Simulation summary

When inverse trirutile WV$_2$O$_6$ (-0.75% uniaxial deformation along [100]) is calculated with PBEsol, the density of states within about 0.4 eV of the Fermi level is 0.565 states/eV per atom, the spin polarisation near the Fermi level is 45.62 %, the largest spin moment on one atom is 1.270 μB, the energy relative to the unstrained cell is 0.253 meV/atom and the uniaxial stress, positive in tension is -1.072 GPa. In experiments on unstrained WV2O6 (P42/mnm), the ordered moment is 0.9 μB (for V, neutron powder diffraction).

We ran MACE-MPA-0 (machine-learned potential) on tetragonal HfV$_4$C$_4$P in No. 139 and found that its elastic constant C44 is 52.39 GPa, its Poisson's ratio (Hill average) is 0.281, its longitudinal speed of sound in a polycrystal is 7.133 km/s, its transverse speed of sound in a polycrystal is 3.939 km/s and its elastic Debye temperature is 590.1 K.

When trigonal Ta$_2$Mo$_2$CN$_3$ in No. 156 (+1% uniaxial deformation along [0001]) is calculated with vdW-DF-cx, the density of states within about 0.2 eV of the Fermi level is 0.330 states/eV per atom.

When monoclinic C$_6$H$_8$N$_8$Se$_8$ in No. 12 (pressure: 3 GPa) is calculated with HSE06+D3(BJ), the calculated band gap is 0.0 eV.